First-principles data

copper selenite in No. 2, under 6 GPa pressure by HSE06+D3(BJ) (remark: not the ground state) → average volume per atom 12 Å3/atom [measured: CuSeO3 (P21/c) at ambient pressure: volume 13.36 Å³/atom (diffraction)]
Lu4O in No. 221 by HSE06 hybrid DFT → average volume per atom 23 Å3/atom
ZrSc3As2 in No. 115 by r2SCAN meta-GGA → average volume per atom 20 Å3/atom
HgNi4Sb in No. 12 by DFT-LDA → average volume per atom 13 Å3/atom